{"compound": "trigonal AgAlS2", "space_group": "P3m1", "method": "r2SCAN+rVV10", "volume per atom [Å³/atom]": 18.1, "experiment": "volume 18.14 Å³/atom (diffraction)"}
{"compound": "cubic IrSeI", "space_group": "F-43m", "method": "optB86b-vdW", "mass density [g/cm³]": 8.15}
{"compound": "Co2Cu", "space_group": "R-3m", "method": "DFT (r2SCAN)", "remark": "the magnetic order is undecided", "site magnetic moment (max.) [μB]": 1.93, "magnetisation μ0M [T]": 1.26, "Fermi-level spin polarization magnitude [%]": 36, "FM stabilisation energy against the most favourable competing order [meV per magnetic atom]": 0.0}
{"compound": "hexagonal SnBr2", "space_group": "P6_3/m", "method": "r2SCAN+rVV10", "mass density [g/cm³]": 4.85, "ΔE vs. competing phases [meV/atom]": -208, "cohesive energy [eV/atom]": 2.97, "experiment": "SnBr2 (Pnma): density 4.92 g/cm³, cohesive energy 2.71 eV per atom (heats of formation)"}
{"compound": "tetragonal La4Mn2Si2H7", "space_group": "P4mm", "method": "DFT (r2SCAN)", "volume per atom [Å³/atom]": 15.2}
{"compound": "Cs2SnI2Cl2", "space_group": "Fmm2", "method": "DFT (r2SCAN)", "total magnetic moment per atom [Bohr magnetons per atom]": 0.00}
{"compound": "orthorhombic Cs3NbTe4", "space_group": "Cmc2_1", "method": "DFT (PBE)", "volume per atom [Å³/atom]": 50.7}
{"compound": "ScPt2Ge", "space_group": "P63/mmc", "method": "DFT (r2SCAN)", "enthalpy of formation [eV/atom]": -1.02}
{"compound": "rhombohedral KLaTc2O6", "space_group": "R-3", "method": "r2SCAN+rVV10", "site magnetic moment (max.) [μB]": 1.53, "magnetisation μ0M [T]": 0.00}
{"compound": "tetragonal ThMn2Si2", "space_group": "I4/mmm", "method": "DFT (PBE)", "total magnetic moment per atom [Bohr magnetons per atom]": 0.00}
{"compound": "Ti3TaC3Cl2", "space_group": "P3m1", "method": "r2SCAN+rVV10", "volume per atom [Å³/atom]": 13.2}
{"compound": "NaAlV3O8", "space_group": "Cm", "method": "r2SCAN+U", "remark": "the magnetic order is undecided", "total magnetic moment per atom [Bohr magnetons per atom]": 0.23}